{"formula": "Ni6SiGe2", "sg": "P-6", "case": "fixed Pd6SiGe2 cell", "xc": "GGA-PBEsol", "⟨dNN⟩ [Å]": 2.420, "mean distance between the Ni site and its first-shell neighbors [Å]": 2.666}
{"formula": "NdMn2Si2", "sg": "I4/mmm", "case": "-2% uniaxial deformation along [001]", "experiment": "unstrained NdMn2Si2 (I4/mmm): ordered moment 2.83 μB (for Nd, 1.6 K, neutron diffraction)", "xc": "r²SCAN", "mean density of states in a window of roughly ±0.2 eV centred on EF [states/eV per atom]": 0.628, "spin polarization near the Fermi level [%]": -32.61, "maximum local spin moment [μB]": 2.671}